Calculations on the cesium gold zinc arsenide Cs2Au2ZnAs2 [C2/m, No. 12] (start: HSE06) with G0W0@HSE06 yield a least direct gap by G0W0 from HSE06 of 3.13 eV and an excess of the least direct gap over the band gap by G0W0 from HSE06 of 0.22 eV. Calculations on Hg2CuAsSe4 [Cmc2_1, No. 36] with HSE yield a calculated band gap of 1.29 eV. Calculations on LiMnF3 [Pm-3m] with r2SCAN+U yield a calculated least direct gap of 4.42 eV. With r²SCAN, we obtain for PuNiAl [P-62m] an energy of formation of -0.47 eV per atom. Calculations on NeLaOBr [P4/nmm, No. 129] with r2SCAN+rVV10 yield a net moment of 0.00 μB per atom. Calculations on the titanium nickel germanide TiNiGe [R-3m, No. 166] with r²SCAN yield an energy of formation of -0.57 eV per atom. With HSE, we obtain for IrSi3P3 [R3m, No. 160] a calculated band gap of 1.36 eV. As measured, IrSi3P3 (Cm) has a smallest direct gap of 1.8 eV (powder, diffuse reflectance). Calculations on the potassium thallium lead oxide KTlPbO2 [C2/m, No. 12] with r2SCAN+rVV10 yield a volume of 20.6 Å³ per atom. With r2SCAN+U, we obtain for the cobalt palladium fluoride Co2PdF6 [P-31m, No. 162] an energy of formation of -2.03 eV per atom. Calculations on the cesium silver iodide CsAgI3 [I4/mmm, No. 139] with r²SCAN yield a calculated band gap of 0.00 eV. Calculations on the niobium rhenium ruthenium germanide Nb2ReRu3Ge2 [Pn-3m, No. 224] with r²SCAN yield a volume of 14.8 Å³ per atom. With r²SCAN, we obtain for Tl2SiKrF6 [I4/mmm, No. 139] a net moment of 0.00 μB per atom. Calculations on the lithium cobalt platinum oxide Li4CoPtO6 [C2, No. 5] (double counting: following, kelvin: 600) with PBEsol+DMFT at 600 K, paramagnetic yield a gap of the paramagnet by DMFT of 0.0 eV, a paramagnet's largest lasting local moment along one axis by DMFT of 1.0 μB and a largest instantaneous local moment along one axis by DMFT of 1.56 μB. Calculations on the zinc aluminum telluride Zn3Al2Te6 [P1, No. 1] with HSEsol yield a net moment of 0.00 μB per atom. With r2SCAN+rVV10, we obtain for Ra4Ba4PbGe3 [Pm] a shear modulus of 13 GPa and a Young's modulus of 33 GPa. Calculations on ordered ZnTe0.75S0.25 [Pmn2_1, No. 31] with r²SCAN yield an electronic permittivity by r2SCAN of 7.20.